{"formula": "intermetallic GdRh", "sg": "Pm-3m, no. 221", "xc": "optB86b-vdW", "ΔHf [eV/atom]": -0.79, "observed": "formation enthalpy -144.8 kJ/mol (powder, direct synthesis calorimetry)"}